Calculated properties

Task: estimate the PET-MAD-S 1.6 (machine-learned potential) result for a neutral N vacancy in rock-salt TiN [Fm-3m] (32-atom cell, Ti-rich).
Answer: E_f -1.38 eV

Q: What does PBEsol give for Ga2AsBr [Pmn21]?
A: The polycrystalline shear wave velocity is 1.459 km/s and the elastic-constant Debye temperature TD is 161.0 K.

Q: What does PBEsol give for neutral Co_Ti in cubic Laves phase Co2Ti (supercell size: 24 atoms, chemical potential limit: Ti-rich) (remark: doubtful: the cells may be in different spin or electronic states, so their differences needn't come from the stated change)?
A: The E_f is 1.86 eV.

Task: estimate the LAK result for a 2D sheet of GeBiSbTe4 [R3m, No. 160] (2L) (remark: doubtful).
Answer: IP 5.05 eV

Q: What does r2SCAN+rVV10 give for a 2D sheet of boron nitride [P-6m2, No. 187] (3L)?
A: The conduction band minimum below the vacuum level is 1.02 eV.
In the lab, BN (cubic, F-43m) shows an electron affinity of -0.3 eV.

Q: What does PBEsol give for Bi8O8TeSe3 [C2/m]?
A: The average distance between Se and its 20 nearest neighbours is 3.551 Å and the average distance between Te and its 20 nearest neighbours is 3.558 Å.

Q: What does TPSS give for hafnium zirconate(1 1 0) surface [I4_1/a, No. 88] (3.6 Å thick film) (remark: doubtful: it includes the strain energy of another functional's geometry)?
A: The surface energy is 0.90 J/m².

Q: What does PET-OMAD-S+D3(BJ) (machine-learned potential) give for Al3Ga2InP3As3 [Cm, No. 8]?
A: The bulk elastic modulus is 75 GPa.

Task: estimate the r²SCAN result for Pb substituting for Al (site 2 of 2) in Al3In [I4/mmm] (1 in 24).
Answer: energy of substitution 0.94 eV

Q: What does PBEsol give for Al6S7 [P21/m] (remark: doubtful: the gap is so narrow that the bands may be crossed or inverted)?
A: The calculated band gap is 0.04 eV.

Task: estimate the r²SCAN result for a sheet of WMoO6 [Amm2] (1 layer) (remark: doubtful).
Answer: conduction band minimum below the vacuum level 8.66 eV

Q: What does EAM (force field) give for MoTaZr [Cmmm, No. 65]?
A: The volume is 18.3 Å³/atom.

Task: estimate the LAK result for the (010) surface of SnSiO4 [Cmmm] (12.9 Å film).
Answer: IP 7.61 eV

Task: estimate the LDA result for Pt2Fe12SiGe [I4/mmm, No. 139].
Answer: net spin moment 1.70 μB per atom

Task: estimate the SevenNet-l3i5 (machine-learned potential) result for S substituting for P in Li2Zn2PAs [R3m] (under +1.2% of biaxial strain in the (0001) plane ({111} on the underlying cubic axes), 1 in 4).
Answer: energy of substitution -0.65 eV

Q: What does PBEsol give for FeCoNi2B2 [Fmm2]?
A: The net spin moment is 0.43 μB per atom.

Task: estimate the PET-OMat-S (machine-learned potential) result for Ru3NiSi8 [Pm-3m, No. 221] (remark: doubtful: the cell and its end members may not have kept one structure).
Answer: mixing energy relative to NiSi2 and RuSi2 in the Fm-3m structure -19.18 meV per atom

Task: estimate the PBE result for a 2D sheet of MoSSe [P-3m1, No. 164] (2L) (remark: doubtful).
Answer: conduction band minimum below the vacuum level 5.09 eV

Q: What does LDA give for Zn substituting for Si (next to 1 Ge, 4 Mo, 4 Si and 1 Ta) in TaMoGeSi3 [P4mm] (16.7% Zn)?
A: The average DOS within approximately ±0.4 eV of the Fermi level is 0.393 states/eV per atom.

Q: What does LDA give for AlLu3O6 [R-3, No. 148]?
A: The direction-averaged hole mass mh (harmonic mean) is 1.956 m_e.

Task: estimate the PBEsol result for Al2InSb3(1 0 0) surface [I-4m2, No. 119] (8.9 Å thick film).
Answer: conduction band minimum below the vacuum level 4.12 eV

Task: estimate the LDA result for Mn2TiZrSr4O12 [I4/mmm, No. 139] (remark: not the ground state; doubtful).
Answer: average DOS within approximately ±0.4 eV of the Fermi level 0.145 states/eV per atom and spin polarization near the Fermi level 81.89 %

Q: What does HSE06 give for a (11-20) film of NaCrSe2 (about 8 Å thick (on the ordered crystal's own axes), with Ag for the outermost Na)?
A: The calculated band gap is 0.89 eV.

Task: estimate the PBE result for the (010) surface of AgCu2Sn [P21/m] (4.5 Å film).
Answer: surface energy 0.73 J/m²

Task: estimate the MACE-MPA-0 (machine-learned potential) result for Mo2ZrN3(0 1 0) surface [Cmc2_1, No. 36] (15.0 Å thick film).
Answer: surface energy 1.52 J/m²

Q: What does PBE give for Sb substituting for Si in hexagonal WSi2 [P6222] (16.7% Sb)?
A: The calculated energy gap between occupied and unoccupied states is 0.000 eV.

Task: estimate the PBEsol result for Sn_P in Al2NP [P3m1, No. 156] (11.1% Sn-doped, at a (0001) biaxial strain of -2% (ordered structure's axes)).
Answer: calculated energy gap between occupied and unoccupied states 0.000 eV

Task: estimate the WC result for the (001) surface of FeSi-type RuSi [P213] (7.0 Å film).
Answer: calculated band gap 0.00 eV
As measured, bulk RuSi (P213) has a band gap of 0.26 eV (electrical transport).

Q: What does PBEsol give for the (100) surface of Ga4AlP5 [I-4m2] (5.8 Å film)?
A: The calculated minimum direct band gap is 0.658 eV.

Q: What does PBEsol give for Cs3BrI2 [Cmmm, No. 65]?
A: The bulk elastic modulus is 14 GPa.

Task: estimate the r²SCAN result for neutral B_P (site 2 of 4) in GaAlB2P4 [P3m1, No. 156] (32-atom host supercell) (remark: doubtful).
Answer: total magnetization of the cell 0.363 μB and largest local magnetic moment (spin contribution) 0.020 μB

Task: estimate the PBE result for the (100) surface of NbWO4 [I-4m2] (8.0 Å film).
Answer: E_vac − EF 3.65 eV